Within GGA-PBEsol, rutile zinc fluoride (space group P42/mnm, #136) is found to have a ⟨ε∞⟩ of 2.572, a mean long-wavelength refractive index of 1.604 and a linear birefringence (e-ray index minus o-ray index) of 0.032. Measurements on it find a refractive index of 1.497 (rutile, single crystal). Within HSE, a two-dimensional crystal of rhombohedral InSbSeTe2 (space group R3m, #160) (3 layers thick) (remark: doubtful) is found to have an E_vac − E_VBM of 5.5 eV. Within LDA, a (100)-oriented surface of tetragonal LaNi2P2 (space group I4/mmm, #139) (6.0 Å thick) is found to have a near-Fermi-level density of states (DOS, window half-width ≈ 0.2 eV) of 0.827 states/eV per atom. Fe4Ni (space group I4/m) was studied in GGA-PBEsol, where its net magnetization equals 2.2 μB per atom. Measurements on Fe0.8Ni0.2 (alloy) find a saturation moment per atom of 2.22 μB. An As-for-Ge substitution (As_Ge) in zincblende Si0.5Ge0.5 (dopant: As, 12.5%) was studied in GGA-PBEsol (remark: doubtful), where its net spin magnetic moment per cell equals 0.130 μ_B and its largest atomic spin magnetic moment equals 0.003 μ_B. A (100)-oriented surface of orthorhombic ScAlPAs (space group Pmn21, #31) (8.2 Å thick) was studied in r²SCAN (remark: doubtful: the cells may differ in a second way, such as a distortion that only some of them made, so their differences needn't come from the stated change), where its electron affinity equals 3.8 eV. Within GGA-PBE, monoclinic yttrium niobate (space group P21, #4) is found to have a volume of 12 A^3/atom. Measurements on YNbO4 (C2/c) find a volume of 12.22 Å³/atom (diffraction). Within MACE-MPA-0+D3(BJ) (machine-learned potential), rhombohedral BiSbI6 (space group R3, #146) is found to have a volume of 41 A^3/atom.